Computed values

Formula & Symmetry & System & Method & Remark & Result & expt. \\
\hline
orthorhombic HfZr2SnO8 & #21 & - & mBJ & doubtful & mean electron mass 1.09 electron masses & - \\
LaYS3 & P3m1 & +1% uniaxial strain along [11-20] & MACE-MPA-0+D3(BJ) (machine-learned potential) & without LO-TO splitting & top optical phonon 287 cm⁻¹ & - \\
Al3Sb2As & P3m1 & - & SevenNet-0 (machine-learned potential) & - & shear modulus (Hill average) 20.67 GPa; Young's modulus (Hill average) 54.92 GPa; elastic constant C11 81.23 GPa; elastic constant C12 38.29 GPa; elastic constant C13 37.14 GPa; elastic constant C33 93.14 GPa & - \\
orthorhombic ordered Hf0.5Ti0.5Si & #65 & - & r2SCAN+rVV10 & doubtful: it includes the strain energy of another functional's geometry & energy of formation -0.48 eV per atom & - \\
trigonal ordered MoS0.5Se1.5 & #156 & (0001) biaxial strain, ε = +1% & PBE+D3(BJ) & - & volume 19.4 Å³ per atom & - \\
elpasolite K2LiScF6 & - & under an applied pressure of 6 GPa & r2SCAN & doubtful & hole mass (harmonic mean over directions) 2.754 m_e & - \\
Hf4ZrCN4 & R3m & - & PBE & - & lattice constant a 3.234 Å; lattice constant c 39.56 Å; density 12.14 g/cm³; mean distance to the nearest neighbour 2.273 Å & - \\
trigonal Ga2AlN3 & #156 & - & PBE & - & computed smallest direct gap 2.535 eV & Ga2AlN3 (alloy, P63mc): band gap = 4.09 eV (film, photoluminescence peak) \\
LiCaMg2 & P4/mmm & +3.6% biaxial strain in the (001) plane & PBE & - & volume 26.9 Å³ per atom & - \\
NaAgO & I4/mmm & -1% uniaxial strain along [001] & PBE & - & energy relative to the unstrained cell 0.425 meV/atom; uniaxial stress, positive in tension -0.645 GPa & - \\
WMo & Cmmm & - & LAK & - & lowest optical phonon at the zone centre (negative if imaginary) 118.1 cm⁻¹ & - \\
orthorhombic ordered SrHf0.5Ti0.5O3 & #38 & - & LDA & - & energy of formation -3.59 eV per atom & - \\
tetragonal ordered In0.4Ga0.6Sb & #119 & (001) biaxial strain, ε = +0.8% & PET-OMat-S+D3(BJ) (machine-learned potential) & - & volume 31.4 Å³ per atom & - \\
tetragonal CsAgO & #139 & +1.5% uniaxial deformation along [100] & PBEsol & - & computed band gap 1.40 eV & - \\
BaAl2TiO6 & R32 & - & rigid-ion Morse (force field) & - & volume 11.2 Å³ per atom & - \\
GaSb & P4/mmm & - & PBEsol & - & density of states within about 0.2 eV of the Fermi level 0.415 states/eV per atom & - \\
rutile TiO2 & #136 & (001) biaxial strain, ε = -0.75% & PBE & without LO-TO splitting & top optical phonon 790 cm⁻¹ & unstrained TiO2 (rutile, P42/mnm): highest zone-centre phonon = 826 cm⁻¹ (Raman) \\
hexagonal Lu3NTe3 & #189 & - & PBEsol & - & density 8.489 g/cm³; mean distance to the nearest neighbour 2.506 Å; lattice constant a 7.284 Å; lattice constant c 3.924 Å; mean distance from the Lu site to its first shell of neighbours 2.023 Å & - \\
monoclinic Bi2Sb & #12 & +2% uniaxial deformation along [001] & rev-vdW-DF2 & doubtful & density of states within about 0.2 eV of the Fermi level 0.106 states/eV per atom & - \\
trigonal NbSiC2 & #156 & - & PET-OMat-S (machine-learned potential) & - & volume 12.5 Å³ per atom & - \\
Mg2Zn3S3Se2 & R3m & - & PET-MAD-S 1.6 (machine-learned potential) & - & shear modulus (Hill average) 25.65 GPa; Young's modulus (Hill average) 67.56 GPa & - \\
rhombohedral ZnSiN2 & #160 & - & PBE & - & hole mass (harmonic mean over directions) 0.530 m_e; shear modulus (Hill average) 90.09 GPa; Young's modulus (Hill average) 229.2 GPa; elastic constant C11 313.6 GPa; elastic constant C12 109.6 GPa & - \\
Mn2NiAuSb2 & R3m & - & LDA & - & net moment 1.46 μB per atom & - \\
tetragonal ordered Sn0.5Si0.5O2 & #113 & - & r2SCAN & - & energy of formation -2.26 eV per atom & - \\
cubic BaVO3 & - & - & PBE & - & density of states within about 0.2 eV of the Fermi level 0.376 states/eV per atom; spin polarisation near the Fermi level 19.51 %; largest spin moment on one atom 0.352 μB & - \\
cubic TiNb3Li4 & #229 & (111) biaxial strain, ε_∥ = -3%, ε_⊥ = 0 & MACE-MPA-0 (machine-learned potential) & - & energy relative to the unstrained cell 13.84 meV/atom; mean in-plane stress, positive in tension -5.229 GPa & - \\
orthorhombic MoVN2 & #25 & - & SevenNet-l3i5 (machine-learned potential) & without LO-TO splitting & top optical phonon 625 cm⁻¹ & - \\
D03 Ni3Sn & - & - & PBE & - & density of states within about 0.2 eV of the Fermi level 0.727 states/eV per atom; mean Fermi velocity 4.559 10⁵ m/s & - \\
trigonal HfZr2O6 & #164 & - & PBE & - & computed smallest direct gap 3.678 eV & - \\
tetragonal SnZnO2 & #99 & under an applied pressure of 0.5 GPa & PBE+D3(BJ) & - & density of states within about 0.4 eV of the Fermi level 0.129 states/eV per atom & - \\
orthorhombic AlW & #65 & - & PBEsol & - & volume 15.1 Å³ per atom & - \\
orthorhombic TiVO4 & #65 & - & PBEsol & - & energy of formation -2.77 eV per atom & - \\